DFT results

In experiments on UBi2 (P4/nmm), the volume is 29.33 Å³/atom (diffraction). r2SCAN meta-GGA predicts that UBi2 in P4/nmm (remark: not the ground state) has an atomic volume of 31.0 Å^3/atom. DFT (PBEsol) predicts that CuSnPAs in I2_12_12_1 has an atomic volume of 22.0 Å^3/atom. Experimentally, LuAsO4 (I41/amd) has a volume of 12.53 Å³/atom (diffraction). r2SCAN meta-GGA gives LuAsO4 in I41/amd an atomic volume of 12.7 Å^3/atom. r2SCAN meta-GGA gives NbCo4Pt in F-43m (remark: doubtful) an atomic volume of 12.6 Å^3/atom.